Calculated properties

Crystal	Space group	Case	measured	Functional	Calculated E_gap [eV]
Mo8Nb	I4/mmm, #139	+1% biaxial strain in the (001) plane, other dimensions held	-	HSE06	0.00
Al10NiCo3Ti2	Amm2, #38	-0.8% uniaxial strain along [010]	-	HSE06	0.00
Co3Hf3GeSi2	P-6, #174	-	-	r2SCAN	0.00
Zn6IrCaBa	P3m1, #156	-	-	r2SCAN	0.00
MgAsP	C222, #21	+2.25% shear strain between [001] and [010]	-	LDA	0.90
CO2	P42/mnm, #136	at 1.5 GPa	-	HSE06+D3	8.40
In2K2S3Te	C2, #5	+1% biaxial strain in the (010) plane	-	HSE06	2.78
NiCuMn2Se4	P-42m, #111	-	-	PBEsol+DMFT	0.00
AlNaGeSe4	I-4, #82	on the lattice of AgAlGeSe4	-	PBEsol	1.56
chrysene (C18H12)	-	at 1 GPa	C18H12 (C2/c) at ambient pressure: optical gap 3.3 eV (20 K, transmission EELS)	HISS	3.28
Cu3Co2Mo3	R32, #155	-	-	HSE06	0.00
AuNa4I5	R-3m, #166	-	-	GW (G0W0 from r2SCAN)	3.05